orthorhombic Ag3Sn(100) surface, d_slab = 7.2 Å by DFT (LDA) → E_vac − EF 4.83 eV
Cd1 Cl6 Pb1 Sn1 (space group P312) by PET-OMat-S (machine-learned potential) → V/N 29.6 A^3/atom
Ni1 Pd1(11-20) surface (space group P-6m2), d_slab = 9.3 Å by DFT (PBEsol) → γ_surf 1.91 J/m2
As3 Ga5 P2(11-20) surface (space group R3m), d_slab = 7.9 Å by DFT (PBEsol) → γ_surf 0.73 J/m2
K2Ge2CS (space group P3m1), (11-20) surface, 7.0 Å film by PET-OMat-S (machine-learned potential) → γ_surf -0.26 J/m2
Mg1 N2 Si1 (space group R-3m) by DFT (PBE) → lattice constant a 2.851 Å, c-axis lattice parameter 14.69 Å, density 3.876 g/cm³, mean nearest-neighbor separation 1.999 Å, average distance between Mg and its 6 nearest neighbours 2.174 Å; vs expt.: a = 2.838, c = 14.558 Å (powder); Mg1 N2 Si1 (Pna21): density 3140 kg/m³ (ceramic, 300 K)
Cd2 S1 Se1 (space group Pmn21) by DFT (r2SCAN) → GH 16.12 GPa, Hill Young's modulus EH 44.16 GPa, ν_VRH 0.369, longitudinal sound velocity vl (polycrystalline) 3.891 km s⁻¹, polycrystalline transverse sound velocity 1.771 km s⁻¹, elastic-constant Debye temperature TD 197.8 K
As1 Hg1 K1 (space group P63/mmc), mercury-site gallium (Ga_Hg), substituted fraction x = 1/8 by B3LYP (remark: doubtful) → total spin moment per cell 0.000 μB, maximum atom-resolved spin moment 0.000 μB
Mo1 Si8 Ta2 Ti1 (space group Pmm2) by DFT (PBE) → density of states within about 0.4 eV of the Fermi energy 0.451 states/eV per atom
Ag1 Ga1 Se1 Te1 (space group P3m1) by DFT (PBE) → density of states within about 0.2 eV of the Fermi energy 0.394 states/eV per atom, mean Fermi speed 5.760 10⁵ m/s
Pd2BiSb (space group P-6m2), neutral Sb vacancy, 32-atom cell, from the pure elements by DFT (PBE) → E_form 1.64 eV
β-NiMn by DFT (PBE) → E_f -0.05 eV/atom
F8 Li1 Na1 Sc2 (space group P2/m) by SevenNet-0 (machine-learned potential) (remark: doubtful: the cell and its end members may not have kept one structure) → ΔE_mix vs. R-3m NaScF4 and R-3m LiScF4 1.131 meV/atom
Ge2 Mo1 Si2 W1(010) surface (space group Amm2), d_slab = 9.3 Å by PBE+rVV10L → density of states within about 0.2 eV of the Fermi energy 0.506 states/eV per atom
As1 In6 P5 (space group C222), indium-site zinc (Zn_In) (next to 1 As and 3 P), substituted fraction x = 1/12 by DFT (r2SCAN) → calculated largest gap near EF 0.945 eV, calculated HOMO-LUMO energy gap ΔEHL 0.000 eV
tetragonal SnO, freestanding sheet, 1-layer by rev-vdW-DF2 (remark: doubtful: it includes the strain energy of another functional's geometry) → E_f -1.40 eV/atom
Mo1 Se4 W1 (space group Pmma) by DFT (LDA) → calculated direct gap Eg,dir 1.022 eV; vs expt.: Mo1 Se4 W1 (alloy, P63/mmc): smallest direct gap 1.56 eV (optical absorption at room temperature)
CoNiF4 (space group Cmmm), (010) surface, 10.0 Å film by DFT (PBE) → γ_surf 0.47 J/m2
Se4 Sn1 Zr1 (space group P2/m) by PBE+D3(BJ) → mean layer spacing 5.969 Å
Mg2 O5 Zn3 (space group R3m), neutral missing oxygen atom (v_O) (site 2 of 5), 30-atom cell, μi = μi(pure element) by WC (remark: doubtful: it includes the strain energy of another functional's geometry) → E_form 5.58 eV
Ag1 Al1 As2 P2 (space group C2), arsenic-site silicon (Si_As), substituted fraction x = 1/8 by DFT (r2SCAN) → lattice constant a 10.32 Å, b-axis length 4.367 Å, c-axis lattice parameter 7.300 Å, average distance from the dopant site to its 4 nearest neighbors 2.382 Å, lattice volume change on a per-atom basis -0.357 %
Bi1 Sb1 Te3, freestanding sheet by DFT (PBEsol) → calculated E_gap 0.73 eV
Ni2AuBi (space group Fm-3m) by DFT (PBEsol) → lattice constant a 6.271 Å, density 14.09 g/cm³, mean nearest-neighbor separation 2.716 Å, shortest interatomic distance 2.716 Å
Zr2N2ClBr, V substituting for Zr (site 1 of 2) in a sheet, 1 in 8 by DFT (PBE) → maximum atom-resolved spin moment 0.807 μB
wurtzite CdTe (space group P63mc), (10-10) surface, 15.9 Å film by PBE0@PBE → calculated direct gap Eg,dir 2.464 eV; vs expt.: CdTe (P63mc): band gap 1.47 eV (film, UV-Vis absorption)
Mo1 Nb1 S2 Se2 (space group P-6m2) by PBE+D3(BJ) → lattice constant a 3.287 Å, c-axis lattice parameter 12.20 Å
2H-TaS2, freestanding sheet, 4L by vdW-DF-C09 → density of states within about 0.2 eV of the Fermi energy 0.745 states/eV per atom
Cl5 I1 Na6 (space group Cmmm), neutral missing sodium atom (v_Na) (site 1 of 4), 24 atoms/cell by SCAN → total spin moment per cell 1 μB, maximum atom-resolved spin moment 0.250 μB
K2ClBr (space group R-3m), (11-20) surface, 4.5 Å film by HSE06@PBE → calculated direct gap Eg,dir 5.385 eV
As3 B2 Ga1(100) surface (space group Imm2), d_slab = 7.2 Å by DFT (r2SCAN) → ionization potential 5.25 eV
Bi1 I1 Te1 (space group P3m1), freestanding sheet, 2L by r2SCAN+D3(BJ) (remark: doubtful) → ionization potential 5.33 eV
Ag (space group C2/m), substitutional platinum (Pt_Ag), doped with 3.7% platinum by revPBE (remark: doubtful: the k-mesh, or the interpolation on it, may be too coarse) → density of states within about 0.4 eV of the Fermi energy 0.264 states/eV per atom